When IrPt₄Al₅ in P4/mmm is calculated with HSE06 (remark: without LO-TO splitting), the highest optical phonon frequency at Γ is 394 cm⁻¹.

When Ag5Li3 in P4/mmm is calculated with r²SCAN, the volume per atom is 17.5 Å^3/atom.

When Li₄MnVAs₃O₁₂ in P1 is calculated with PBEsol, the net magnetic moment μ is 0.33 μ_B/atom.

We ran r²SCAN-L on HfFeRhIn in F4̄3m (in the HfFeRhAl lattice) and found that its electronic DOS in a window of about ±0.2 eV centered on the Fermi energy is 0.163 states/eV per atom, its mean carrier speed at the Fermi energy is 2.933 10⁵ m/s and its maximum atom-resolved spin moment is 0.046 μB.

When Ag₃NO₃Se in R3c is calculated with M06-SX, the calculated band-gap energy is 2.17 eV.

We ran r²SCAN on Au₂ZnIn₃ in Pn3̄m (in the Au₂Al₃Zn lattice) (remark: doubtful) and found that its electronic DOS in a window of about ±0.4 eV centered on the Fermi energy is 0.313 states/eV per atom.

When PbHg2ZnTe4 in I-4 is calculated with sX-LDA, the volume per atom is 35.5 Å^3/atom.

We ran r²SCAN on SnGe₃Se₃Te in Pm (+1.2% isotropic strain within the (001) plane) and found that its hole eff. mass (directional harmonic avg.) is 0.447 m_0.

Experimentally, unstrained FeGe (hexagonal, P6/mmm) has an ordered moment of 1.67 μB (for Fe, 4.2 K). When hexagonal FeGe (uniaxial [0001] strain of +1.5%) is calculated with PBEsol, the electronic DOS in a window of about ±0.2 eV centered on the Fermi energy is 0.772 states/eV per atom, the spin polarization P close to the Fermi level is -55.34 %, the maximum atom-resolved spin moment is 1.374 μB, the E_strain is 2.409 meV per atom and the uniaxial stress (+ tensile, − compressive) is 3.889 GPa.

When BaPbO₂ in P4/mmm is calculated with r²SCAN, the volume per atom is 19.5 Å^3/atom.

We ran mBEEF on WNb₂S₄Se₂ in P3m1 (+1.5% isotropic strain within the (0001) plane) and found that its electronic DOS in a window of about ±0.2 eV centered on the Fermi energy is 0.689 states/eV per atom.

When C₁₀H₉NO₂ in P2₁ (at a pressure of 4 GPa) is calculated with HISS, the calculated E_g^dir is 4.154 eV.

When Ga2Al4Sb5P in P3m1 is calculated with HSE12, the photon energy at which the absorption coefficient reaches 10 μm⁻¹ is 2.785 eV, the reflectance R at λ = 589 nm is 31.79 %, the refractive index at a wavelength of 589 nm is 3.581, the k at 589 nm is 0.118, the refractive index at a wavelength of 193 nm is 1.155 and the k at 193 nm is 2.826.

We ran LDA on Sn3Ge3SeS3Te2 in P1 (P1 order with 38% unlike pairs) (remark: doubtful: it includes the strain energy of another functional's geometry) and found that its formation energy from the elements is -0.32 eV atom⁻¹.

We ran HSE06+D3 on C10H14O4Pt in P-1 (-0.8% biaxial strain in the (001) plane) and found that its distance from Pt to its farthest first-shell neighbor is 1.984 Å and its ε_⊥ (normal to the (001) plane) is 0.516 %.

When Sr2FeIr4Ge3 in P-4m2 is calculated with vdW-DF-C09, the electronic DOS in a window of about ±0.2 eV centered on the Fermi energy is 0.572 states/eV per atom, the spin polarization P close to the Fermi level is -33.90 % and the maximum atom-resolved spin moment is 2.806 μB.

When CaZn₂O₃ in Immm is calculated with r²SCAN, the bulk modulus B is 139 GPa.

We ran BEEF-vdW on LiIr₂AgO₆ in R3 (remark: doubtful: it includes the strain energy of another functional's geometry) and found that its formation energy from the elements is -0.71 eV atom⁻¹.

We ran optB88-vdW on NiPbCl₆ in R3̄ and found that its bulk modulus B is 34 GPa.

When Cr₆N in P3̄1m is calculated with PBEsol, the electronic DOS in a window of about ±0.2 eV centered on the Fermi energy is 1.135 states/eV per atom.

When a freestanding sheet of Sn₃S₄Se₂ is calculated with PBEsol, the VBM depth below vacuum is 6.15 eV.

We ran PBEsol on Na2CdGeS4 in Pmn21 (remark: doubtful) and found that its hole eff. mass (directional harmonic avg.) is 1.490 m_0.

When Ca₂CrO₃Br in P4/nmm is calculated with LDA (remark: not the ground state), the volume per atom is 14.3 Å^3/atom.

Experimentally, BF2 (P21/c) at ambient pressure has a volume of 14.07 Å³/atom (diffraction). We ran HSE06+D3 on BF₂ in P2₁/c (at a pressure of 1 GPa) and found that its volume per atom is 12.6 Å^3/atom.